[r2SCAN+rVV10] FeLi2Se2 (Ibam): average volume per atom = 19 A^3/atom
[DFT-r2SCAN] BiIrSe (P213): average volume per atom = 21 A^3/atom
[DFT-r2SCAN] BBeZr (P-6m2): average volume per atom = 12 A^3/atom
[DFT-r2SCAN] TiNiAs (P-62m), no spin: average volume per atom = 14 A^3/atom
[r2SCAN+rVV10] Mn2O6PbTh (Pmc21): average volume per atom = 12 A^3/atom
[DFT-r2SCAN] BaH2Si (Pnma): average volume per atom = 18 A^3/atom
[DFT-r2SCAN] YThN2 (I41/amd): average volume per atom = 16 A^3/atom
[DFT-r2SCAN] BaTiO3 (Amm2): average volume per atom = 13 A^3/atom; vs experimental value: volume 12.87 Å³/atom (diffraction)
[DFT-r2SCAN] CdK2N12 (C222): average volume per atom = 18 A^3/atom
[optB86b-vdW] FH3Si (Cmc21): average volume per atom = 13 A^3/atom
[r2SCAN+rVV10] alpha-B6O: average volume per atom = 7 A^3/atom; vs experimental value: volume 7.34 Å³/atom (diffraction)
[DFT-r2SCAN] Hg3F5 (I4/mmm): average volume per atom = 15 A^3/atom